DFT results

monoclinic Cs3Ca2PaSe6 (C2/m) by r²SCAN+rVV10 => formation energy -1.9 eV/atom
UNi5Ge3 (Pnma) by r2SCAN => formation energy -0.4 eV/atom
tetragonal YCoAs2 (P4/nmm) by r2SCAN => formation energy -0.9 eV/atom
cubic AuGaGe (F-43m) by r2SCAN => formation energy 0.0 eV/atom
rhombohedral SrRhGa2 (R-3m) by r2SCAN => formation energy -0.6 eV/atom
rhombohedral LaPt4Al3 (R-3m) by r2SCAN => formation energy -1.2 eV/atom
NaCl-type ErSb by r²SCAN+rVV10 => formation energy -1.3 eV/atom [measured: formation enthalpy = -226.7 kJ/mol, or -1.175 eV/atom (EMF)]
rhombohedral Hf3Cu2Al7 (R-3m) by r2SCAN => formation energy -0.4 eV/atom